Computed values

Compound  Symmetry  Functional  E_form [eV/atom]  measured
rhombohedral Y6SeO12  R-3, No. 148  r2SCAN  -3.2  -
cubic palladium diarsenide (PdAs2)  Pa-3, No. 205  r2SCAN  -0.3  -
triclinic Gd3AuO6  P-1, No. 2  r2SCAN  -2.9  -
orthorhombic Sc3P2  Pnma, No. 62  r2SCAN  -1.4  -
YBr3  R-3  r2SCAN+rVV10  -2.1  formation enthalpy = -845.6 kJ/mol (298 K, solution calorimetry in 4 N HX)
hexagonal CsYbSe2  P6_3/mmc, No. 194  r2SCAN+rVV10  -1.8  -
CdI2-type VI2  P-3m1  r2SCAN+U+rVV10  -0.8  formation enthalpy = -60.1 kcal/mol (298 K)
orthorhombic CsYZnTe3  Cmcm, No. 63  r2SCAN+rVV10  -1.3  -
triclinic Rh(SO4)F  P-1, No. 2  r2SCAN  -1.3  -
monoclinic tellurium trioxide (TeO3)  C2/m, No. 12  r2SCAN+rVV10  -0.9  TeO3 (R-3c): formation enthalpy = -348 kJ/mol, or -0.902 eV/atom (298 K)
TbAsO4  I41/amd  r2SCAN  -2.6  -
monoclinic Ba2Cu(AsO4)2  C2/m, No. 12  r2SCAN  -2.0  -
SeOF2  P21  r2SCAN+rVV10  -1.4  -
tetragonal Ag2InBSe4  I-4, No. 82  r2SCAN  -0.3  -
monoclinic SrAlTaO5  C2/c, No. 15  r2SCAN  -3.3  -
monoclinic Ba3Zn2P4  C2/m, No. 12  r2SCAN+rVV10  -1.0  -
tetragonal TiPdPtAu  I-4m2, No. 119  r2SCAN  -0.7  -
monoclinic Ca2Sb2S5  P2_1/c, No. 14  r2SCAN+rVV10  -1.3  -
Ba2YbSbO6  Fm-3m  r2SCAN  -2.9  -
cubic ordered Sn0.5Ge0.5F3  Fm-3m, No. 225  r2SCAN  -2.5  -
rhombohedral tin telluride  -  r2SCAN+rVV10  -0.3  SnTe (Fm-3m): formation enthalpy = -59.4 kJ/mol
monoclinic LaSbF8  P2_1/m, No. 11  r2SCAN  -3.3  -
trigonal BiPdSbO6  P312, No. 149  r2SCAN  -1.2  -
tetragonal Ba2S3  I4_1md, No. 109  r2SCAN+rVV10  -2.0  -